## ordered NaGaTe0.5Se1.5 [C2]
r2SCAN results
lowest ω_opt(Γ) (< 0 if imaginary): 50.07 cm⁻¹

## Ag1 Pd2 Sn1 [P4/mmm]
HSE06 results
remark: doubtful
average Fermi velocity: 8.310 10⁵ m/s

## Al [Fm-3m]
WC results
cell volume per atom: 16.2 A^3/atom
experiment: volume = 16.41 Å³/atom (diffraction)

## Nb1 Pt8 V1 [Cmmm]
PET-OMat-S (machine-learned potential) results
bulk modulus K: 229 GPa

## 3R-MoSe2
vdW-DF2 results
cell volume per atom: 23.8 A^3/atom

## RbNa2AgO2 [Pnnm]
r2SCAN+D3(BJ) results
remark: doubtful: it includes the strain energy of another functional's geometry
enthalpy of formation: -1.13 eV per atom

## Cs1 K1 O4 Os1 [I-4], in the CsRbOsO4 lattice
HISS+SOC results
remark: without LO-TO splitting
highest-frequency Γ mode without LO–TO splitting: 951 cm⁻¹

## Ge1 Si9 Sn2 [P3m1]
SevenNet-l3i5 (machine-learned potential) results
arithmetic mean of the Voigt and Reuss shear moduli: 31.95 GPa
modulus of elasticity (Hill average): 83.08 GPa
single-crystal elastic constant C11: 116.5 GPa
single-crystal elastic constant C12: 49.35 GPa
single-crystal elastic constant C13: 42.37 GPa
single-crystal elastic constant C33: 121.9 GPa

## Ag1 B1 S2 [C2/c], -3% (001) biaxial strain
PBEsol+D3(BJ) results
calculated VBM–CBM gap: 1.45 eV

## ordered Sn0.25Ge0.75O [P1], +2.25% (001) biaxial strain
r2SCAN+rVV10 results
longest Ge bond length in the first coordination shell: 1.959 angstrom
out-of-plane strain normal to (001): -1.476 %

## Ba6MgZnO8 [R32]
MACE-MPA-0 (machine-learned potential) results
cell volume per atom: 19.5 A^3/atom

## Ge2 Si3 Sn1 [P3m1]
HSE06 results
calculated smallest valence-to-conduction band gap at the same k-point: 0.289 eV

## Na1 Sc1 Te2 [P-421m]
rSCAN results
remark: doubtful: it includes the strain energy of another functional's geometry
enthalpy of formation: -1.25 eV per atom

## LiZn2GaMg [I-4m2]
HSE06 results
enthalpy of formation: 0.00 eV per atom

## Al3 N1 P2 [P-4m2], +3% [001] uniaxial strain
PET-MAD-S 1.6 (machine-learned potential) results
direction-averaged lattice contribution to the thermal conductivity at 300 K: 39.17 W/m-K
phonon thermal conductivity perpendicular to the c-axis at 300 K: 43.62 W/m-K
κ_L along the c axis at 300 K: 30.26 W/m-K
mean phonon thermal conductivity κ_ph at 300 K, excluding phonon-isotope scattering: 39.17 W/m-K

## Ge1 S1 Y2 [R-3m]
WC results
electronic DOS in a window of about ±0.4 eV centered on the Fermi energy: 0.300 states/eV per atom